beta-Ga2O3 (100), thickness t = 17.9 Å | PW91 | ionization energy 7.05 eV
ordered Ta0.25Nb0.75 (110) (space group Fm-3m), thickness t = 9.4 Å | r2SCAN+rVV10 | density of states within about 0.2 eV of the Fermi level 1.288 states/eV per atom
pyrite-type SiP2 (space group Pa-3), (001) surface, 8.5 Å film | r2SCAN meta-GGA | work function 5.10 eV
AgAuIn2O4 (space group P-6m2) | MACE-MPA-0 (machine-learned potential) | shear modulus (Hill average) 33.65 GPa | Young's modulus (Hill average) 90.98 GPa | elastic constant C11 139.0 GPa | elastic constant C12 59.81 GPa | elastic constant C13 76.78 GPa | elastic constant C33 264.1 GPa
K3Sb (space group P63/mmc) | DFT (PBEsol) | volume 41.5 Å³ per atom; vs experimental value: volume 42.02 Å³/atom (diffraction)
Ga8P6AsSb (space group Cm) | AM05 | hole mass (harmonic mean over directions) 0.187 m_e
ordered In0.5Ga0.5P0.5Sb0.5 (11-20) (space group R3m), thickness t = 8.4 Å | DFT (PBEsol) | electron affinity 4.00 eV
Cd3SeS2 (space group Imm2), (100) surface, 8.4 Å film | r2SCAN meta-GGA | electron affinity 4.18 eV
α-cristobalite O2Si (001), thickness t = 7.0 Å | HSE06@PBE | theoretical smallest direct gap 5.522 eV; vs experimental value: bulk O2Si (P42/mnm): optical gap 8.75 eV (single crystal, 290 K, optical absorption threshold)
K2PtS2 (space group Immm) | HSE06@PBE | theoretical smallest direct gap 3.145 eV
SnF2 (space group P41212), (001) surface, 8.5 Å film | DFT (PBE) | electron affinity 1.98 eV
NaSn5 (space group P-421m), Cd_Sn center (5-fold site), 5% Cd doping | DFT-LDA (remark: doubtful) | density of states within about 0.4 eV of the Fermi level 0.233 states/eV per atom